DFT results

With HSE, we obtain for the ordered ZnS0.2Te0.8(100) surface (Imm2) (slab thickness = 4.2 Å) a computed minimum direct energy gap of 3.383 eV.
With r2SCAN+D3(BJ)-ATM, we obtain for the AgSbS(100) surface (Pnma) (slab thickness = 6.2 Å) a computed minimum direct energy gap of 1.138 eV.
With HSE, we obtain for a slab cut parallel to the (001) plane of MgAs2 (approx. thickness 8 Å, Bi instead of the outermost As) a computed minimum direct energy gap of 1.627 eV.
With HSE, we obtain for the (110) surface of SrPdTe (I41md) (18.8 Å film) a computed minimum direct energy gap of 0.977 eV.
Calculations on the (010) surface of In2AlAs2Sb (Cm) (6.5 Å film) with LDA yield a computed minimum direct energy gap of 0.755 eV.
With r²SCAN, we obtain for a slab cut parallel to the (010) plane of GaAl2N3 (slab thickness ca. 14 Å, Miller indices {110} in the underlying cubic lattice, In substitution at the outermost Al positions) a computed minimum direct energy gap of 1.783 eV.
Calculations on the In3Al2As4Sb(010) surface (Imm2) (slab thickness = 8.5 Å) with HISS yield a computed minimum direct energy gap of 1.626 eV.
As measured, TlCl (CsCl structure, Pm-3m) has a smallest direct gap of 3.41 eV (4.2 K, X6+ to X6-). Calculations on TlCl (Fm-3m) with LAK yield a computed minimum direct energy gap of 2.894 eV.
With HSE06+D3, we obtain for a 2D slab of HgTeSe2 (C2/m) (layer count 5) a computed minimum direct energy gap of 1.193 eV.
Calculations on CaZnP (C2/m) with HSEsol yield a computed minimum direct energy gap of 1.198 eV.
With HSE, we obtain for the (100) surface of Pb2SnS3 (Pmmn) (12.4 Å film) a computed minimum direct energy gap of 1.306 eV.
Experiment gives bulk CdSe (wurtzite, P63mc) a band gap of 1.75 eV (298 K). With r2SCAN+D4, we obtain for the (10-10) surface of wurtzite CdSe (P63mc) (7.5 Å film) a computed minimum direct energy gap of 1.731 eV.
Calculations on the Li4UO5(110) surface (I4/m) (slab thickness = 9.5 Å) with TASK yield a computed minimum direct energy gap of 2.695 eV.
With vdW-DF-cx, we obtain for K2TeBr4I2 (C2/m) a computed minimum direct energy gap of 2.163 eV.
With r2SCAN+SOC, we obtain for the Na2ThAs2(10-11) surface (P-3m1) (slab thickness = 17.2 Å) a computed minimum direct energy gap of 0.399 eV.
Calculations on the Cd6SSe4Te(100) surface (C2) (slab thickness = 12.9 Å) with HSE yield a computed minimum direct energy gap of 2.020 eV.
Calculations on CaBi2O6 (P-31m) with r²SCAN yield a computed minimum direct energy gap of 1.850 eV.
Calculations on the CdZn2SeTe2(100) surface (I-4m2) (slab thickness = 10.7 Å) with r2SCAN+D4 yield a computed minimum direct energy gap of 1.712 eV.
With HSEsol, we obtain for the AcZnAsO(100) surface (P4/nmm) (slab thickness = 4.1 Å) a computed minimum direct energy gap of 1.659 eV.
With HISS, we obtain for Ga3Al2N2P3 (Cm) a computed minimum direct energy gap of 1.681 eV and a harmonic average of the effective mass of holes over crystal directions of 0.394 m0.
With HSE12s, we obtain for a 2D slab of HfSn2S4Se2 (C2/m) (layer number N = 1) a computed minimum direct energy gap of 1.710 eV and a harmonic average of the effective mass of holes over crystal directions of 0.254 m0.
Calculations on the ScAgSe2(10-10) surface (P-3m1) (slab thickness = 6.7 Å) with MVS yield a computed minimum direct energy gap of 1.808 eV.
With GGA-PBEsol, we obtain for the (110) surface of KSrRhH6 (F-43m) (5.4 Å film) a computed minimum direct energy gap of 3.382 eV.
Calculations on Sr2AsI (R-3m) with GLLB-SC yield a computed minimum direct energy gap of 3.400 eV.
In the lab, ZnSnO3 (R-3) shows an optical gap of 3.7 eV (at an unstated temperature, by optical absorption). With GGA-PBEsol, we obtain for ilmenite ZnSnO3 a computed minimum direct energy gap of 1.515 eV.
Calculations on the CaAg2GeS4(100) surface (I222) (slab thickness = 13.5 Å) with HSE yield a computed minimum direct energy gap of 1.883 eV.
With mTASK, we obtain for TiSi2C3 (Imm2) a computed minimum direct energy gap of 1.656 eV.
Calculations on Y2GeCl2 (P-3m1) with HSE06+D3 yield a computed minimum direct energy gap of 1.031 eV.
With GGA-PBEsol, we obtain for In3Al2P4As (Imm2) a computed minimum direct energy gap of 1.119 eV.
Calculations on the BaNiO2(100) surface (Cmcm) (slab thickness = 5.6 Å) with GGA-PBEsol yield a computed minimum direct energy gap of 0.465 eV.
Experimentally, As2O3 (monoclinic, P21/c) has a band gap of 4.0 eV. Calculations on As2O3 (P21) with HSE06+D3 yield a computed minimum direct energy gap of 4.803 eV.
With HSE, we obtain for the (010) surface of Cu2HgSiSSe3 (Cm) (8.0 Å film) a computed minimum direct energy gap of 2.013 eV.